1. PbCaTe$_2$ [P4/mmm, tetragonal]: DFT-PBEsol Debye temperature from elastic constants 201.0 K
2. Cr2TiW2N5 [P3m1], P3m1 order with 5% unlike pairs: PET-OMat-S (machine-learned potential) Debye temperature from elastic constants 519.2 K
3. In2Al3P4Sb [Cm]: PET-MAD-S 1.6 (machine-learned potential) Debye temperature from elastic constants 350.3 K
4. RhPd3 [Pmmn]: DFT-PBEsol Debye temperature from elastic constants 314.8 K
5. Pt$_4$Zr$_2$HfGe$_4$ [Immm, orthorhombic]: DFT-r2SCAN Debye temperature from elastic constants 306.3 K
6. BiPbAu [F-43m, cubic]: MACE-MPA-0 (machine-learned potential) Debye temperature from elastic constants 99.77 K
7. RbBrCl$_2$ [R-3m, rhombohedral]: DFT (LDA) Debye temperature from elastic constants 179.0 K
8. Ga2NP [Pmn21]: DFT-r2SCAN Debye temperature from elastic constants 506.8 K
9. Tl$_3$KI$_4$ [Cmmm, orthorhombic]: DFT (LDA) Debye temperature from elastic constants 112.9 K
10. Sc$_6$GeTe$_3$Se$_2$ [C2/m, monoclinic], lattice parameters set to Y$_6$GeTe$_3$Se$_2$ values: DFT-PBEsol Debye temperature from elastic constants 274.2 K
11. HfO2 [Pca21]: DFT-r2SCAN Debye temperature from elastic constants 507.7 K; vs observed: HfO2 (P21/c): Debye temperature = 484 K (polycrystal, from elastic constants, from sonic-resonance elastic moduli)
12. Ni$_4$Pt$_5$Rh [P4/mmm, tetragonal]: DFT-PBEsol Debye temperature from elastic constants 354.7 K